Simulation summary

* ScIrPdIn in I-4m2: RPA@r2SCAN energy of formation -0.80 eV per atom
* Ba1 Cd2 O4 Rb2 in C2/m, #12: OFR2 energy of formation -1.51 eV per atom
* β-AgAlO₂, uniaxially strained by +4.5% along [001]: r2SCAN+D4 mean electronic relative permittivity 3.932, long-wavelength refractive index (mean over directions) 1.983
* Bi1 Sb1 Se2 Te1 in Cm, #8: r2SCAN+D3(BJ) energy of formation -0.28 eV per atom
* Ir5Ni in P4/mmm, +2% biaxial strain in the (110) plane: PBEsol calculated band gap 0.00 eV
* Co1 Ni2 Pd1 in R3̄m, #166: PET-OMat-S (machine-learned potential) energy of formation 0.05 eV per atom
* B3 MgO: r2SCAN calculated band gap 4.35 eV [experiment: MgO (Fm-3m): band gap 7.8 eV (direct)]
* As1 Ga3 In1 Sb3 in P3m1, #156: HSE06 calculated band gap 0.00 eV
* S1 Ta1 in P6₃/mmc, #194: SevenNet-0 (machine-learned potential) lowest optical phonon at the zone centre (negative if imaginary) 94.83 cm⁻¹
* Al5 As3 In2 Sb4 in R3m, #160, pressure: 2 GPa: PBEsol lowest optical phonon at the zone centre (negative if imaginary) 25.47 cm⁻¹
* In2Al5P3As4 in R3m, -4.5% uniaxial strain along [0001], other dimensions held: r2SCAN static permittivity 10.4
* HgZn4Te5 in I-4: PBEsol density 6.286 g/cm³, mean distance to the nearest neighbour 2.646 Å, lattice constant a 9.718 Å, lattice constant c 6.155 Å, mean distance from Te to its 4 nearest neighbours 2.665 Å
* Ag1 Ca1 Cl1 S1 in R3̄m, #166: r2SCAN+D3(BJ) energy of formation -1.73 eV per atom
* Ga2 In1 Sb3 in I4̄m2, #119, pressure: 1 GPa: r2SCAN (remark: without LO-TO splitting) top optical phonon 220 cm⁻¹
* S1 Ta6 Te3 in Amm2, #38, uniaxially strained by -3% along [010]: HSE06+D3(BJ) density of states within about 0.2 eV of the Fermi level 0.447 states/eV per atom, uniaxial stress, positive in tension -8.141 GPa
* Li4SrAs2 in R-3m: HSE06 calculated smallest direct gap 2.220 eV
* Cd1 F6 Sn1 in Fm3̄m, #225: r2SCAN (remark: without LO-TO splitting) top optical phonon 639 cm⁻¹
* Ag1 Ti1 Zr2 in P4/mmm, #123, lattice fixed to that of Zr₂TiCu: PBEsol (remark: doubtful) mean Fermi velocity 2.996 10⁵ m/s
* Al1 Li2 Se4 Tl1 in I4̄, #82, (001) in-plane biaxial strain of -1%: DD-PBE0 calculated band gap 2.53 eV
* ZrGa2-type TiAl₂, shear strain of +6.75% between the [100] and [001] directions: HSE06 calculated band gap 0.00 eV
* Bi1 In1 S6 Sb2 in Cm, #8, pressure: 8 GPa: r2SCAN+D3(BJ) (remark: without LO-TO splitting) top optical phonon 325 cm⁻¹
* Ba2Cu3AgO4 in C2/m, +1% uniaxial strain along [010]: PET-OMAD-S (machine-learned potential) volume 16.7 Å³ per atom
* S1 Sr3 Te2 in P3̄m1, #164: optB88-vdW mean electron mass 0.36 electron masses
* H1 Na1 P1 Rb1 in P3m1, #156: WC energy of formation -0.40 eV per atom
* C2 La5 Si1 Sn1 Y1 in Immm, #71: WC (remark: doubtful: it includes the strain energy of another functional's geometry) energy of mixing from Y6SnSiC2 and La6SnSiC2 in the Fm-3m structure 13.99 meV/atom
* Ba2 Bi1 La1 O6 in C2/m, #12, uniaxially strained by -1.5% along [010]: HSE06 volume 16.8 Å³ per atom
* half-Heusler LiZnAs in F4̄3m, #216, uniaxially strained by +1% along [110]: PBEsol on HSE06 bands + spin-orbit coupling electron mobility at 300 K (mean over directions) 1225 cm²/(V s), electron mobility at 300 K (along the stress) 1248 cm²/(V s), electron mobility at 300 K (across the stress, on average) 1213 cm²/(V s), hole mobility at 300 K (mean over directions) 206.7 cm²/(V s), hole mobility at 300 K (along the stress) 154.7 cm²/(V s), hole mobility at 300 K (across the stress, on average) 232.7 cm²/(V s) [experiment: LiZnAs (F-43m): hole mobility 30 cm²/(V s) (1e+17 carriers per cm³, 295 K, Hall mobility, Hall effect); unstrained LiZnAs (F-43m): electron mobility 4.8 cm²/(V s)]
* L12 CoPt₃: r2SCAN (remark: doubtful) density of states within about 0.2 eV of the Fermi level 0.798 states/eV per atom, mean Fermi velocity 4.164 10⁵ m/s, spin polarisation near the Fermi level -12.87 %
* Ga1 P1 Sc2 in Cmcm, #63: PBEsol density of states within about 0.2 eV of the Fermi level 0.464 states/eV per atom, shear modulus (Hill average) 51.56 GPa, Young's modulus (Hill average) 129.9 GPa, Poisson's ratio (Hill average) 0.259, longitudinal speed of sound in a polycrystal 6.136 km/s, transverse speed of sound in a polycrystal 3.498 km/s
* Al6P5As in C222: GFN1-xTB (tight binding) bulk modulus 69 GPa
* Bi1 In2 S1 in R3̄m, #166: PBEsol elastic constant C44 20.55 GPa
* Cs1 N1 O3 in Pmmn, #59, (100) in-plane biaxial strain of -1%: HSE06+BSE binding energy of the lowest direct exciton 4.080 eV